First-principles data

Within MS-PBEl, triclinic CNTi2 (P-1, #2) is found to have a density of states within about 0.4 eV of the Fermi energy of 0.302 states/eV per atom. Within PBEsol, a (010)-oriented monoclinic GeN2Sr6 surface (C2/m, #12) (thickness t = 10.5 Å) is found to have a workfunction of 2.5 eV. rhombohedral Ba2O6PrSb (R-3, #148) was studied in HISS (remark: doubtful), where its theoretical largest gap near E_F equals 4.841 eV and its theoretical energy gap between occupied and unoccupied states equals 4.841 eV. Within r2SCAN, HfNb3C2N2 (Cm) is found to have a cell volume per atom of 11 Å³ per atom. tetragonal In3SbSe2 (I4/mmm, #139) was studied in AM05 (remark: doubtful), where its density of states within about 0.4 eV of the Fermi energy equals 0.305 states/eV per atom. orthorhombic CoPt5 (Cmmm, #65) was studied in N12, where its magnetic moment per atom equals 0.6 μB/atom. As measured, In0.5Ga0.5N (alloy, wurtzite, P63mc) has a band gap of 1.75 eV (film, 295 K, optical absorption). Substitutional Sc on the In site (Sc_In) (site 2 of 3) in monoclinic ordered In0.5Ga0.5N (Pm, #6) (site fraction 1/6) was studied in PBEsol, where its theoretical largest gap near E_F equals 0.522 eV and its theoretical energy gap between occupied and unoccupied states equals 0.522 eV. Substitutional Li on the Ag site (Li_Ag) in tetragonal AgPt6Sn (P4/mmm, #123) (site fraction 1/4) was studied in r2SCAN+SOC, where its substitution energy equals -1.7 eV. orthorhombic Ni8Si2Zn (Immm, #71) was studied in MACE-MPA-0 (machine-learned potential), where its bulk modulus K equals 178 GPa. monoclinic Pt3S3Se2Te (Cm, #8) was studied in HSE06+D3(BJ), where its heat of formation equals -0.5 eV atom⁻¹. Within HSE06, a (11-20)-oriented hexagonal ordered PdIn0.5Ga0.5 surface (P6_3/mmc, #194) (thickness t = 8.3 Å) is found to have a density of states within about 0.2 eV of the Fermi energy of 0.332 states/eV per atom. a (100)-oriented orthorhombic CoMoNi2Si5 surface (Imm2, #44) (thickness t = 3.8 Å) was studied in r2SCAN, where its workfunction equals 4.8 eV. Substitutional In on the Cu site (In_Cu) in tetragonal Cu2SiTe4 (P-42m, #111) (site fraction 1/8) was studied in HSE06, where its density of states within about 0.4 eV of the Fermi energy equals 0.526 states/eV per atom. Within HSE12s, orthorhombic Ge2PdPt5Si (Amm2, #38) (remark: doubtful: the k-mesh, or the interpolation on it, may be too coarse) is found to have a density of states within about 0.2 eV of the Fermi energy of 0.190 states/eV per atom. orthorhombic AgW3 (Immm, #71) was studied in optB88-vdW (remark: doubtful: it includes the strain energy of another functional's geometry), where its heat of formation equals 0.6 eV atom⁻¹. Within MACE-MPA-0 (machine-learned potential), SrMnIrP2 (I-4m2) is found to have a single-crystal elastic constant C44 of 26.94 GPa, a ν_H of 0.284, a longitudinal sound speed in the polycrystalline material of 4.007 km s⁻¹, a polycrystalline shear wave velocity of 2.200 km s⁻¹ and a θ_D^el of 277.9 K.